Q: What does r2SCAN+rVV10 give for ZrCu5(110) [F-43m]?
A: The workfunction is 4.54 eV.

Q: What does PBEsol give for MoS2: monolayer MoS2 with 1 Mo, 1 O and 2 H added, structure 852c57?
A: The energy referenced to the starting point is -2.75 eV.

Q: What does GGA-PBE give for AuBe [Pm-3m]?
A: The V/N is 13.0 A^3/atom.
When AuBe (P213) is measured, the volume is 12.71 Å³/atom (diffraction).

Q: What does r2SCAN+U give for perovskite NaMoO3?
A: The net spin moment is 0.00 Bohr magnetons per atom.